Simulation summary

Task: estimate the SevenNet-0 (machine-learned potential) result for HoPtBi (space group P42/mmc) (remark: without LO-TO splitting).
Answer: top zone-centre optical mode 135 cm-1

Q: What does rigid-ion Morse (force field) give for ZrGeO4 (space group P2/c, monoclinic) (remark: without LO-TO splitting)?
A: The top zone-centre optical mode is 976 cm-1.
Experimentally, ZrGeO4 (I41/a) has a highest zone-centre phonon of 802 cm⁻¹ (powder, Raman spectroscopy).

Q: What does PBEsol give for wurtzite CdSe (space group P63mc) (+0.75% shear strain between [11-20] and [1-100]) (remark: without LO-TO splitting)?
A: The top zone-centre optical mode is 190 cm-1.

Q: What does PBE+D3(BJ) give for ordered Cd0.5Hg0.5S0.5Te0.5 (space group P3m1, trigonal) (+0.5% uniaxial deformation along [0001]) (remark: without LO-TO splitting)?
A: The top zone-centre optical mode is 253 cm-1.

Q: What does LDA give for ZrO2 (space group P42/nmc) (remark: without LO-TO splitting)?
A: The top zone-centre optical mode is 662 cm-1.
Experimentally, ZrO2 (P42/nmc) has a highest zone-centre phonon of 648 cm⁻¹ (tetragonal, powder, Raman spectroscopy).

Task: estimate the Stillinger-Weber (force field) result for Zn5HgSTe5 (space group Cm) (remark: without LO-TO splitting).
Answer: top zone-centre optical mode 398 cm-1

Task: estimate the SevenNet-0 (machine-learned potential) result for IrNiCu2 (space group Cm, monoclinic) (remark: without LO-TO splitting).
Answer: top zone-centre optical mode 240 cm-1

Q: What does PET-OMat-S+D3(BJ) (machine-learned potential) give for AlB2N2P (space group Cm) (remark: without LO-TO splitting)?
A: The top zone-centre optical mode is 1394 cm-1.

Task: estimate the PBEsol result for GaGeInO4 (space group R3m, rhombohedral) (remark: without LO-TO splitting).
Answer: top zone-centre optical mode 659 cm-1

Q: What does PBE give for delta-WN (space group P-6m2, hexagonal) (under biaxial strain of +1.2% in the (0001) plane) (remark: without LO-TO splitting)?
A: The top zone-centre optical mode is 455 cm-1.

Q: What does Tersoff (force field) give for ordered Ge0.625Si0.375 (space group P3m1, trigonal) (under biaxial strain of +0.5% in the (0001) plane) (remark: without LO-TO splitting)?
A: The top zone-centre optical mode is 435 cm-1.

Q: What does PET-MAD-S 1.6 (machine-learned potential) give for HfSiC2 (space group Pm, monoclinic) (remark: without LO-TO splitting)?
A: The top zone-centre optical mode is 900 cm-1.